DFT results

crystal & symmetry & case & method & remark & result & observed \\
\hline
MgIr2In & P4/mmm & - & DFT (r2SCAN) & - & formation enthalpy -0.31 eV atom⁻¹ & - \\
Hf2TaVC4 & Cmmm & - & DFT (PBEsol) & - & average DOS within approximately ±0.2 eV of the Fermi level 0.398 states/eV per atom; modulus of rigidity (Hill average) 206.2 GPa; VRH-averaged elastic modulus E 496.1 GPa; ν_VRH 0.203; aggregate compressional wave velocity VP 6.798 km/s; vt (polycrystal) 4.152 km/s & - \\
digallium pentatelluride (Ga2Te5) & I4/m & - & PET-OMAD-S (machine-learned potential) & - & bulk modulus B 22 GPa & - \\
ZrTaNb2 & Fm-3m & - & PET-OMAD-S (machine-learned potential) & - & formation enthalpy 0.07 eV atom⁻¹ & - \\
K2PbHfTe4 & P2/m & - & DFT (r2SCAN) & doubtful & electron effective mass 0.46 m_0 & - \\
ordered In0.25Al0.75Sb & I-42m & - & M08-HX & - & theoretical lowest direct band-gap energy E_dir 3.442 eV & - \\
PbSi5C6 & Pmm2 & - & r2SCAN+rVV10 & doubtful: it includes the strain energy of another functional's geometry & formation enthalpy 0.01 eV atom⁻¹ & - \\
K3La3S3TeSe2 & Cm & - & PBEsol+D3(BJ) & doubtful: it includes the strain energy of another functional's geometry & formation enthalpy -1.81 eV atom⁻¹ & - \\
Na2ZnSiSe4 & I-4 & - & DFT (PBEsol) & - & total (electronic + ionic) dielectric constant 10.3 & - \\
Ag2Au & I4/mmm & +1% equibiaxial strain in (001) & DFT (PBEsol) & without LO-TO splitting & highest phonon wavenumber at q = 0 (without LO–TO splitting) 162 cm⁻¹ & - \\
BaSnSSe & Pmm2 & - & PET-OMat-S (machine-learned potential) & - & formation enthalpy -1.22 eV atom⁻¹ & - \\
KInC2O6 & R-3 & +1.6% biaxial strain in the (0001) plane & DFT (r2SCAN) & without LO-TO splitting & highest phonon wavenumber at q = 0 (without LO–TO splitting) 1406 cm⁻¹ & - \\
ordered Si0.1Ge0.9 & I-4m2 & - & HISS & - & theoretical bandgap energy 1.17 eV & - \\
Sr2ZnAs2 & P3m1 & - & PET-OMat-S (machine-learned potential) & - & bulk modulus B 31 GPa & - \\
TiGe3O8 & P-4m2 & - & evGW0@r2SCAN & - & theoretical bandgap energy 7.40 eV & - \\
Nb6CN5 & R32 & - & DFT (PBEsol) & - & resistivity ρ at 300 K 19.8 μΩ·cm & - \\
monoclinic copper germanium sulphide & Cc & +1% equibiaxial strain in (010) & rVV10+U & - & theoretical bandgap energy 0.61 eV & unstrained Cu2GeS3 (Cc): band gap = 1.65 eV (powder, 295 K, quantum-efficiency edge) \\
Ga6P2As3Sb & P-4m2 & +1% equibiaxial strain in (001) & SevenNet-0 (machine-learned potential) & - & E_strained − E_unstrained 1.235 meV/atom; direction-averaged in-plane stress σip (positive for tension) 0.835 GPa & - \\
Ti3Ru4Al & R-3m & - & DFT (r2SCAN) & - & resistivity ρ at 300 K 15.4 μΩ·cm & - \\
PdAu4Sn & C2/m & - & r2SCAN+SOC & - & average DOS within approximately ±0.2 eV of the Fermi level 0.328 states/eV per atom & - \\
calcium iron arsenide (CaFe2As2) & P-3m1 & - & SCAN & not the ground state; doubtful: it includes the strain energy of another functional's geometry & formation enthalpy -0.53 eV atom⁻¹ & - \\
AgH4MoNSe4 & I-4 & - & B1WC & - & theoretical lowest direct band-gap energy E_dir 2.095 eV & - \\
ZrP2O6F2 & P-3m1 & +1% equibiaxial strain in (0001) & HSE06+D3(BJ) & without LO-TO splitting & highest phonon wavenumber at q = 0 (without LO–TO splitting) 1165 cm⁻¹ & - \\
LaIrGe3 & I4mm & - & hybrid DFT (HSE06) & - & formation enthalpy -0.83 eV atom⁻¹ & - \\